Simulation summary

Within GAM, gold on the cobalt site (Au(Co)) in Ni2In-type CoMnGe (1 in 12) (remark: doubtful) is found to have a net spin magnetisation per cell of 50.8 μB. SnBi2CaO6 (R3, no. 146) was studied in HSE06, where its calculated widest DOS gap near the Fermi level EF equals 4.263 eV and its calculated HOMO-LUMO gap equals 4.263 eV. Indium on the germanium site (In(Ge)) (site 2 of 3) in Ge5Te6 (C2/m, no. 12) (1 in 15) was studied in HSE06 (remark: doubtful: it includes the strain energy of another functional's geometry), where its substitution energy E_sub equals -0.83 eV. Cobalt on the selenium site (Co(Se)) (site 2 of 2) in gamma-GaSe (1 in 14) was studied in r2SCAN+D3(BJ) (remark: doubtful: the run may have ended in a false, metastable or unconverged electronic or spin state), where its calculated widest DOS gap near the Fermi level EF equals 0.228 eV and its calculated HOMO-LUMO gap equals 0.000 eV. In the lab, undoped GaSe (R3m) shows a band gap of 2.0 eV. The (110) surface of WIr3Co2 (C2/m) (10.1 Å film) was studied in r²SCAN, where its average nearest-neighbour interatomic distance equals 2.522 angstrom, its slab thickness d between the centres of the outermost atoms equals 9.154 angstrom and its min. internuclear distance equals 2.416 angstrom. Manganese on the iron site (Mn(Fe)) (next to 3 Co, 7 Fe and 4 Ga) in Ga2CoFe4 (R-3m, no. 166) (1 in 16) was studied in HSE06, where its density of states within about 0.4 eV of the Fermi energy equals 0.306 states/eV per atom, its near-EF spin polarization equals -34.56 %, its net spin magnetisation per cell equals 52.35 μB and its max. atomic spin moment ms equals 3.846 μB. rock-salt HfN was studied in PBEsol+SOC, where its density of states within about 0.4 eV of the Fermi energy equals 0.307 states/eV per atom. the Zn2Rh2Y(100) surface (P4/mbm, no. 127) (18.0 Å film) was studied in rev-vdW-DF2 (remark: doubtful: it includes the strain energy of another functional's geometry), where its surface energy equals 1.94 J m⁻². The (100) surface of Ti8Si (I4/mmm) (12.9 Å film) was studied in N12, where its density of states within about 0.2 eV of the Fermi energy equals 1.319 states/eV per atom. Within EAM (force field), CuPt2Ni3Co4 (Cm, no. 8) is found to have a bulk modulus B of 195 GPa. A neutral tantalum vacancy (V(Ta)) (site 2 of 5) in MoWTa14 (P4/mmm, no. 123) (32-atom cell, from the pure elements) was studied in r²SCAN, where its energy of formation equals 3.16 eV. Within WC, the V2CaO6(110) surface (C2/c, no. 15) (14.0 Å film) is found to have a conduction band minimum below the vacuum level of 3.59 eV. In3AlN4 (Pm-3m, no. 221) was studied in HSE06, where its shear modulus (VRH average) equals 125.9 GPa, its modulus of elasticity (Hill average) equals 314.3 GPa, its Hill-averaged Poisson ratio equals 0.248, its longitudinal wave velocity of the polycrystalline aggregate equals 7.016 km s⁻¹, its shear sound speed (polycrystalline) equals 4.060 km s⁻¹ and its Debye temperature derived from elastic moduli equals 592.4 K. the Pd5Fe2(001) surface (C2/c, no. 15) (3.5 Å film) was studied in HISS (remark: doubtful: it includes the strain energy of another functional's geometry), where its surface energy equals 1.57 J m⁻². Within optPBE-vdW, the PtBaTeO6(11-20) surface (P312, no. 149) (7.9 Å film) (remark: doubtful: the cells may differ in a second way, such as a distortion that only some of them made, so their differences needn't come from the stated change) is found to have an ionization potential of 5.69 eV. Within r²SCAN, titanium on the zirconium site (Ti(Zr)) in WC-type ZrTe (1 in 18) is found to have a density of states within about 0.4 eV of the Fermi energy of 0.245 states/eV per atom. Within r²SCAN, indium on the strontium site (In(Sr)) (10-fold site) in V2Sr3O8 (R-3m, no. 166) (8.33% In) is found to have a unit cell dimension a of 5.620 angstrom, a length of lattice vector c of 19.95 angstrom, a mean dopant-site bond length (CN = 10) of 2.736 angstrom and a lattice volume change on a per-atom basis of -0.448 %. InCu (P4/mmm, no. 123) was studied in PBEsol, where its cell volume per atom equals 16.7 Å³ per atom. PtHf2Ge2 (C2/m, no. 12) was studied in r²SCAN, where its cell volume per atom equals 17.7 Å³ per atom. the B20 MnSi(001) surface (8.9 Å film) was studied in PBEsol, where its density of states within about 0.2 eV of the Fermi energy equals 0.570 states/eV per atom, its near-EF spin polarization equals -38.84 % and its max. atomic spin moment ms equals 2.708 μB. Within HSE06, the AlInSe2(001) surface (C2/c, no. 15) (17.2 Å film) is found to have a calculated energy gap of 1.34 eV. The (11-20) surface of Ti2PdN (R-3m) (7.3 Å film) was studied in r²SCAN, where its workfunction equals 3.49 eV. Within PBEsol, Bi2La3Te (P-3m1, no. 164) is found to have a calculated energy gap of 0.00 eV. Within r²SCAN, the InSr2As2(100) surface (Cmc21, no. 36) (8.6 Å film) is found to have an ionization potential of 3.75 eV. Within LAK, the (11-20) surface of Pb2CdSe2Te (P-3m1) (8.6 Å film) is found to have a calculated minimum direct band gap of 1.925 eV. Within BEEF-vdW, neutral interstitial lithium (Li(i)) in MnAt2 (C2/m, no. 12) (36-atom cell) is found to have a calculated widest DOS gap near the Fermi level EF of 1.349 eV and a calculated HOMO-LUMO gap of 0.000 eV. Within DD-RSH-CAM, a neutral S vacancy (site 3 of 3) in Cd2Zn4S3Se3 (P3m1) (48-atom cell) is found to have a calculated widest DOS gap near the Fermi level EF of 2.245 eV and a calculated HOMO-LUMO gap of 2.245 eV. Within PET-OMat-S (machine-learned potential), P substituting for N (next to 5 Sc and 1 Ti) in Sc2TiN3 (I4/mmm) (1 in 15) is found to have a substitution energy E_sub of 3.65 eV. Within r²SCAN, Na5HClF3 (Cm) is found to have a volumetric mass density of 2.389 g/cm3, an average nearest-neighbour interatomic distance of 2.309 angstrom, a unit cell dimension a of 11.13 angstrom, a cell length b of 3.406 angstrom, a length of lattice vector c of 8.632 angstrom and a β angle of the conventional unit cell of 117.7 degrees. Within r²SCAN, the PtLa2As(110) surface (Cmcm, no. 63) (8.1 Å film) is found to have a workfunction of 2.28 eV. A neutral germanium vacancy (V(Ge)) (site 3 of 12) in Ge3Si (Pm, no. 6) (64-atom cell, Si-rich) was studied in r2SCAN+rVV10 (remark: doubtful), where its energy of formation equals 3.19 eV. the CrTi4Ge3(101) surface (I4/mcm, no. 140) (4.4 Å film) was studied in PBEsol, where its density of states within about 0.2 eV of the Fermi energy equals 1.171 states/eV per atom.